Calculated properties

CdHgZnTe3 in Imm2, (100) surface, 9.0 Å film; DFT-LDA (remark: doubtful: it includes the strain energy of another functional's geometry); surface energy γ: 0.32 J m⁻²
WSeTe in #164, ultrathin sheet, thickness 1 layer; DFT-LDA; cleavage energy Ecl: 0.23 J m⁻²
Cd5S3Se2 in #166, (11-20) surface, thickness t = 4.0 Å; DFT (PBE); E_vac − E_CBM: 4.31 eV
AcOCl in #129; r2SCAN meta-GGA; V/N: 21.6 Å³ per atom [experiment: volume = 21.31 Å³/atom (diffraction)]
VPd3Ni2SiGe2 in #6; SevenNet-l3i5 (machine-learned potential); ΔHf: -0.44 eV per atom
SnP3 in #166; DFT (PBEsol); D(E) averaged from about 0.2 eV below to about 0.2 eV above EF: 0.235 states/eV per atom
Sc2O3 in #148, (11-20) surface, thickness t = 8.1 Å; DFT (PBEsol); E_vac − E_CBM: 2.74 eV
BaTaO3 in #221, Nb_Ta, 25% Nb doping; SCAN; D(E) averaged from about 0.4 eV below to about 0.4 eV above EF: 0.246 states/eV per atom
VNb2CN2 in #187, Sb_V, 1/4 substitution; r2SCAN meta-GGA; lattice parameter a: 2.965 Å; c lattice constant: 8.466 Å; average bond length at the dopant site (6 nearest neighbors): 2.281 Å; relative change in mean atomic volume: 3.945 %
CoNi2Si6 in #164; DFT (PBEsol); lattice parameter a: 3.783 Å; c lattice constant: 9.240 Å
GdInN2 in R-3m; DFT (PBE); me*: 0.12 m₀
K5BaSrSb3 in #119; DFT (PBEsol); ΔHf: -0.60 eV per atom
orthorhombic TlI, ultrathin sheet, 2L; HSE06@PBE; E_vac − E_CBM: 2.64 eV [experiment: TlI (Cmcm): electron affinity = 3 eV]
wurtzite InN in #186; PBEsol+D3; ΔHf: -0.20 eV per atom [experiment: formation enthalpy = -4.8 kcal/mol (298 K)]
HfO2 in #137, (100) surface, thickness t = 10.7 Å; r2SCAN meta-GGA; E_vac − E_CBM: 1.67 eV [experiment: HfO2 (phase not stated): electron affinity = 2.5 eV]
GeSb2Te4 in R-3m, Au substituting for Ge, 1 in 4; DFT (PBE) (remark: doubtful: it includes the strain energy of another functional's geometry); substitution energy E_sub: 0.24 eV